Compound, Space group, Case, Theory, Remark, Result, expt.
orthorhombic ordered Hg0.25Zn0.75Te, "Amm2, no. 38", -, LDA, -, hole conductivity effective mass (directional harmonic mean) 0.126 m₀, -
chalcopyrite BeGeAs2, -, -, r2SCAN, -, atomic volume 20 A^3/atom, -
cubic MnTe2, "Pa-3, no. 205", on the lattice of RuTe2, LDA, -, total magnetic moment per atom 0.8 μ_B/atom, -
cubic C, "Fd-3m, no. 227", -0.5% biaxial strain in the (001) plane, PBE, -, calculated band-gap energy 4.1 eV, "unstrained C (diamond, Fd-3m): band gap = 5.4 eV (298 K)"
delta-NbN, -, -, PBE, -, density of states within about 0.2 eV of the Fermi energy 0.497 states/eV per atom; average Fermi velocity 8.185 10⁵ m/s, -
trigonal In2Al4AsPSb4, "P3m1, no. 156", -, PBE, -, lattice parameter along the a axis 4.352 Å; unit-cell edge length c 21.47 Å; density 4.388 g/cm³; ⟨dNN⟩ 2.619 Å; d_min(As–first shell) 2.606 Å; longest As–X distance (X = first-shell neighbor) 2.676 Å, -
rhombohedral LiAgNb2O6, "R3, no. 146", -, PET-OMAD-S (machine-learned potential), -, atomic volume 12 A^3/atom, -
cubic LiAgAuSn, "F-43m, no. 216", -, r2SCAN, -, formation energy -0.3 eV atom⁻¹, -
rhombohedral NbMoN2, "R-3m, no. 166", -, PET-OMat-S (machine-learned potential), -, elastic tensor component C11 334.9 GPa; elastic tensor component C12 296.2 GPa; elastic tensor component C13 273.4 GPa; elastic tensor component C33 316.7 GPa; elastic tensor component C44 147.7 GPa, -
ZrBeSi, P63/mmc, -, PBEsol, -, lattice parameter along the a axis 3.712 Å; unit-cell edge length c 7.152 Å; density 4.993 g/cm³; ⟨dNN⟩ 2.359 Å; d_min(Zr–first shell) 2.791 Å; longest Zr–X distance (X = first-shell neighbor) 2.791 Å, "a = 3.71, c = 7.19 Å (filled NiAs type, X-ray diffraction), density = 4.95 g/cm³ (filled NiAs type, X-ray diffraction)"
orthorhombic VO2, "Pnma, no. 62", -, SCAN, doubtful: it includes the strain energy of another functional's geometry, total-energy difference E − E_C2/m 43.27 meV atom⁻¹, -
α-Ti, P63/mmc, -, PBE, -, density of states within about 0.2 eV of the Fermi energy 1.106 states/eV per atom; average Fermi velocity 2.685 10⁵ m/s, -
trigonal VMoN2, "P3m1, no. 156", -, PBEsol, -, density of states within about 0.2 eV of the Fermi energy 0.420 states/eV per atom, -
monoclinic Sc4InAlN6, "C2/m, no. 12", -, r2SCAN, -, "softest optical mode frequency at q = 0 (negative if unstable) 135.3 cm⁻¹; relative permittivity εr (electronic contribution, averaged over directions) 8.137; zero-frequency electronic refractive index (directional average) 2.853", -
monoclinic ordered Hf0.25Zr0.75C, "C2/m, no. 12", -, PBE, -, calculated band-gap energy 0.0 eV, -
GaAlN2, P3m1, +1% biaxial strain in the (11-20) plane, GW (G₀W₀@PBE), -, calculated minimum direct energy gap 4.089 eV, -
orthorhombic AlB2N3, "Cmc2_1, no. 36", +0.8% biaxial strain in the (010) plane, MACE-MPA-0 (machine-learned potential), -, "ΔE vs. the undeformed cell 1.649 meV atom⁻¹; average in-plane normal stress (+ tensile, − compressive) 4.448 GPa", -
orthorhombic ordered Ta0.25Nb0.75C, "Cmmm, no. 65", -, PET-MAD-S 1.6 (machine-learned potential), -, softest optical mode frequency at q = 0 (negative if unstable) -68.35 cm⁻¹, -
tetragonal NbZrC2, "P4/mmm, no. 123", on the lattice of HfZrC2, LDA, -, density of states within about 0.2 eV of the Fermi energy 0.329 states/eV per atom, -
trigonal ordered ZnS0.5Te0.5, "P3m1, no. 156", "-2.25% biaxial strain in the (11-20) plane, other dimensions held", HSE06@PBE, -, calculated band-gap energy 1.1 eV, unstrained ZnS0.5Te0.5 (alloy): band gap = 2.36 eV
monoclinic ordered Mg0.25Zn0.75O, "Cc, no. 9", -2% biaxial strain in the (001) plane, PBEsol, -, electron effective mass m* 0.21 m₀, -
rhombohedral CdSnO3, "R32, no. 155", -, HSEsol, -, calculated minimum direct energy gap 2.105 eV, CdSnO3 (Pnma): optical gap = 3.0 eV (at an unstated temperature)
L12 LaSn3, "Pm-3m, no. 221", -, RPBE, -, atomic volume 29 A^3/atom, volume = 27.17 Å³/atom (diffraction)
WMoS2Se2, P3m1, -, PBE0, -, calculated minimum direct energy gap 2.583 eV, "WMoS2Se2 (alloy, P63/mmc): optical gap = 1.74 eV (nanostructure, UV-Vis absorbance)"